Simulation summary

HfTi3AlN3 [P-3m1] by LDA → volume 11 Å³/atom
nickel bromide (NiBr2) [P-3m1, no. 164], C2/m starting geometry by LDA (VWN) → magnetic moment per atom 0.7 μB/atom
MgSiBi2 [P3m1] by PBEsol → volume 33 Å³/atom
ordered GaP0.5As0.5 [P2_13, no. 198], at the lattice parameters of In2PAs by HSEsol → theoretical bandgap 0.0 eV [measured: unstrained GaP0.5As0.5 (alloy, F-43m): band gap 2.05 eV]
hafnium nitride (HfN) [P6_3/mmc, no. 194], uniaxial strain ε = +1.2% along [0001] by PBEsol → mean transverse normal strain -0.227 %
CsCl-type rubidium iodide [Pm-3m, no. 221], ε_biax = +1% in the (001) plane by RPBE (remark: without LO-TO splitting) → highest optical phonon frequency at Γ 34 1/cm [measured: RbI (Fm-3m): highest zone-centre phonon 76 cm⁻¹ (film, far-infrared transmission)]
PbSnCTe [R3m, no. 160], uniaxial strain ε = +1% along [11-20] by rev-vdW-DF2 → N(E) within ~0.2 eV of EF 0.334 states/eV per atom, σ_uniaxial (tensile > 0) 0.546 GPa
ordered NiGe0.25Si0.75 [R3, no. 146], (0001) in-plane biaxial strain of -3.6%, no out-of-plane cell relaxation by PBEsol → N(E) within ~0.2 eV of EF 0.345 states/eV per atom
molybdenum diarsenide (MoAs2) [C2/m, no. 12], at the lattice parameters of NbAs2 by PBE → average nearest-neighbor distance 2.635 Å, mean bond length between the Mo site and its 11 nearest neighbours 2.865 Å
FeNi2 [I4/mmm, no. 139], at the lattice parameters of PtNi2 by PBEsol → N(E) within ~0.2 eV of EF 0.938 states/eV per atom, ⟨vF⟩ 3.238 10⁵ m/s, spin polarisation of the electronic states near the Fermi level -60.12 %, maximum site-projected spin moment 2.764 Bohr magnetons, Drude plasma energy ħω_p averaged over directions 5.908 eV, basal-plane Drude plasma energy ħω_p 6.237 eV
ordered Mg0.5Zn0.5O [Cm, no. 8] by PET-MAD-S 1.6 (machine-learned potential) → volume 12 Å³/atom
NaTlZn2F6 [Pmm2, no. 25] by PBE → incompressibility 68 GPa
ordered Sr0.5Ca0.5O [P-6m2, no. 187] by GW (G0W0 from PBE) → theoretical bandgap 4.8 eV
Hf2ZrNbN4 [Cmmm, no. 65] by r2SCAN → a-axis lattice constant 6.376 Å, b lattice parameter 9.034 Å, length of lattice vector c 3.191 Å, crystallographic density Dx 10.79 g/cm^3, average nearest-neighbor distance 2.253 Å, shortest N nearest-neighbour distance 2.251 Å
ZrSiN2O [Cm] by mBJ → theoretical direct band gap 3.847 eV
HfTi5N6 [P2/m, no. 10], ε_biax = -2.4% in the (001) plane by PBEsol → theoretical bandgap 0.0 eV
VReS4, 2D sheet by rSCAN → theoretical bandgap 1.1 eV
PdAg2Sn [Fm-3m] by PBEsol → ΔHf -0.1 eV atom⁻¹
ordered SnS0.5Se1.5 [P-3m1, no. 164] by r2SCAN+D3(BJ) → a-axis lattice constant 3.785 Å, length of lattice vector c 24.59 Å, crystallographic density Dx 5.512 g/cm^3, average nearest-neighbor distance 2.670 Å, shortest S nearest-neighbour distance 2.609 Å, longest S bond length in the first coordination shell 2.609 Å
TaZnB4 [Pmmm, no. 47] by PBEsol (remark: doubtful: it includes the strain energy of another functional's geometry) → ΔHf -0.2 eV atom⁻¹
Ag2W3O9 [P-3m1, no. 164] by PBEsol → ΔHf -1.7 eV atom⁻¹
HgSiS3, 2D sheet by PBE → DOS at the Fermi level 0.353 states/eV per atom
Ta3VC4 [C2/m, no. 12] by PET-OMat-S (machine-learned potential) → incompressibility 297 GPa
Rb2CaH4 [I4/mmm, no. 139] by PBEsol → hole effective mass (harmonic mean over directions) 1.365 m_e
ordered In0.5Ga0.5S, 2D sheet, -0.5% in-plane biaxial strain by RPBE → theoretical direct band gap 1.829 eV
TaCrMoC3 [P3m1, no. 156] by MACE-MPA-0 (machine-learned potential) → ΔHf -0.2 eV atom⁻¹
ordered Hf0.75Zr0.25O2 [I-42m, no. 121], ε_biax = -1.5% in the (100) plane by PET-MAD-S 1.6 (machine-learned potential) → volume 11 Å³/atom
Mo2ReS5Se, 2D sheet, uniaxial Δa/a0 = -2%, with a the shortest lattice vector by PET-MAD-S 1.6 (machine-learned potential) → energy relative to the unstrained structure 3.701 meV atom⁻¹, uniaxial stress as force per unit width (positive for tension) -2.089 N/m
Co3Pd [Imm2, no. 44], uniaxial strain ε = -1% along [100] by SevenNet-0 (machine-learned potential) → volume 12 Å³/atom
HfSn2S5Se, 2D sheet, -1.5% in-plane biaxial strain by r2SCAN → energy relative to the unstrained structure 5.650 meV atom⁻¹, mean in-plane 2D stress (positive = tensile) -1.513 N/m
Zn3Se2Te [Imm2, no. 44] by Stillinger-Weber (force field) (remark: without LO-TO splitting) → highest optical phonon frequency at Γ 324 1/cm
PbSnPAs [R3m, no. 160] by PBE+D3(BJ) (remark: doubtful) → conduction-band effective mass 0.39 m_e